## cubic Laves phase Ir2Sc
PBE results
cell volume per atom: 16.9 A^3/atom
expt.: volume 16.53 Å³/atom (diffraction)

## InN4Ti3 (space group Pm-3m)
PBE results
cell volume per atom: 10.6 A^3/atom

## MoSe12W3 (space group P4/mmm)
PET-MAD-S 1.6 (machine-learned potential) results
cell volume per atom: 29.3 A^3/atom

## Mo2N (space group I41/amd), +2% biaxial strain in the (110) plane
PBE results
cell volume per atom: 12.4 A^3/atom
expt.: unstrained Mo2N (I41/amd): volume 11.76 Å³/atom (diffraction)

## MgZnSSe (space group P3m1), +3% biaxial strain in the (0001) plane
PBE results
cell volume per atom: 24.3 A^3/atom

## InAl3P4 (space group R3m), +0.75% biaxial strain in the (10-10) plane
GFN1-xTB (tight binding) results
cell volume per atom: 22.9 A^3/atom

## full-Heusler Co2GaZr (space group Fm-3m)
r2SCAN results
cell volume per atom: 13.7 A^3/atom

## cubic double perovskite MnMoO6Sr2
PET-OMat-S (machine-learned potential) results
cell volume per atom: 13.3 A^3/atom
expt.: MnMoO6Sr2 (P21/c): volume 12.81 Å³/atom (diffraction)

## GeSi (space group P3m1)
GFN1-xTB (tight binding) results
cell volume per atom: 23.1 A^3/atom

## GeMnO6Sr2 (space group P-3m1)
CHGNet 0.3.0 (machine-learned potential) results
remark: not the ground state
cell volume per atom: 13.1 A^3/atom

## PS3Si (space group Pc)
rVV10 results
cell volume per atom: 23.2 A^3/atom

## Li2NbO6P (space group R3)
PBE results
cell volume per atom: 10.0 A^3/atom

## AgCs2I6In (space group P4/mmm)
PET-OMAD-S (machine-learned potential) results
cell volume per atom: 40.3 A^3/atom

## ScInN2 (space group R-3m), at 6 GPa
PBEsol results
cell volume per atom: 11.6 A^3/atom

## CdTe2Zn (space group P-4m2)
PBEsol results
cell volume per atom: 30.7 A^3/atom

## Bi2GaIn (space group R-3m)
PBE results
cell volume per atom: 29.3 A^3/atom

## CaLaO6Ti2 (space group Fm-3m)
revPBE results
cell volume per atom: 12.3 A^3/atom

## GeSnO4 (space group Cmmm)
LDA+U results
cell volume per atom: 10.8 A^3/atom

## CoMn2Ni (space group Pmmm), (100) plane strained biaxially by +1.5%
MEAM (force field) results
cell volume per atom: 11.7 A^3/atom

## Co2Ni2Pd (space group R-3m), (0001) plane strained biaxially by +1%
PBEsol results
cell volume per atom: 11.6 A^3/atom

## BiNaO6Ti2 (space group C2/m)
PBEsol results
cell volume per atom: 15.2 A^3/atom

## Fe2O6PbSr (space group P4/mmm), P = 8 GPa
MACE-MPA-0 (machine-learned potential) results
cell volume per atom: 11.7 A^3/atom

## KScZr2O6 (space group Amm2)
SevenNet-0 (machine-learned potential) results
cell volume per atom: 14.6 A^3/atom

## Ge5Si2Sn (space group R3m), P = 3 GPa
PBE results
cell volume per atom: 23.3 A^3/atom